Simulation summary

We ran r2SCAN+rVV10 on InKSiSe3 [P-1] and found that its formation energy is -0.79 eV/atom. When Tl2Y2TiS6 [C2/m] is calculated with r2SCAN+rVV10, the formation energy is -1.63 eV/atom. We ran r2SCAN+U on Pb3FeF9·H2O [P-1] and found that its formation energy is -2.33 eV/atom. When ZnPt2Pd5 [Pbam] is calculated with r2SCAN, the formation energy is -0.20 eV/atom. When Mn3O5F [P2/m] is calculated with r2SCAN+U, the formation energy is -1.98 eV/atom. We ran r2SCAN on K2Ti(BO3)2 [R-3m] and found that its formation energy is -2.72 eV/atom. We ran r2SCAN on Ni2Er5Te2 [Cmcm] and found that its formation energy is -0.91 eV/atom. We ran r2SCAN+U on NaNi2(SeO4)2(OH)·H2O [Cm] and found that its formation energy is -1.19 eV/atom. We ran r2SCAN on Ir3Zr2Si [R-3m] and found that its formation energy is -0.98 eV/atom. We ran r2SCAN on Zr2Ti3Co4 [P21/c] and found that its formation energy is -0.21 eV/atom. When Hf8Si [I4/mmm] is calculated with r2SCAN, the formation energy is -0.09 eV/atom. When CoCu2LaRa2O7 [Pmmm] is calculated with r2SCAN+U, the formation energy is -2.07 eV/atom. We ran r2SCAN on PdCo3Sc4 [P4/mmm] and found that its formation energy is -0.46 eV/atom. We ran r2SCAN on AlNiGe [P4/nmm] and found that its formation energy is -0.34 eV/atom. We ran r2SCAN+U on delafossite FeCuO2 and found that its formation energy is -1.26 eV/atom. Experimentally, it has a formation enthalpy of -512.9 kJ/mol (298 K, Kubaschewski's thermochemical tables). When Au3Ba6O [Cmc2_1] is calculated with r2SCAN, the formation energy is -1.03 eV/atom. We ran r2SCAN+rVV10 on LiK3Rb2I6 [C2/m] and found that its formation energy is -1.61 eV/atom. When VScP [Pnma] is calculated with r2SCAN, the formation energy is -1.17 eV/atom. We ran r2SCAN on Nb2Fe3Rh [P63/mmc] and found that its formation energy is -0.12 eV/atom. We ran r2SCAN+rVV10 on TaMoTe4 [Pmn21] and found that its formation energy is -0.36 eV/atom. When Np2Al2O5 [P4/mmm] is calculated with r2SCAN, the formation energy is -3.10 eV/atom. When OsEu2H6 [Fm-3m] is calculated with r2SCAN, the formation energy is -0.67 eV/atom. We ran r2SCAN+rVV10 on Tl4SeS [C2/m] and found that its formation energy is -0.40 eV/atom. When Ca2UHfN4 [P2/m] is calculated with r2SCAN, the formation energy is -1.67 eV/atom. When Au5Ta [P4/mmm] is calculated with r2SCAN, the formation energy is -0.05 eV/atom. We ran r2SCAN on CuMgBaGe2 [I-4m2] and found that its formation energy is -0.42 eV/atom. We ran r2SCAN on Rh2Ca2As [C2/c] and found that its formation energy is -0.81 eV/atom. We ran r2SCAN+rVV10 on LiCs2Cl3 [Cmcm] and found that its formation energy is -2.26 eV/atom. When Fe2Li6O7 [P-1] is calculated with r2SCAN+U, the formation energy is -1.90 eV/atom. We ran r2SCAN on Au2EuCaGe2 [Imm2] and found that its formation energy is -0.79 eV/atom. We ran r2SCAN on OsTm3 [Pnma] and found that its formation energy is -0.35 eV/atom. We ran r2SCAN+rVV10 on Ac4GaCl5 [Immm] and found that its formation energy is -1.99 eV/atom.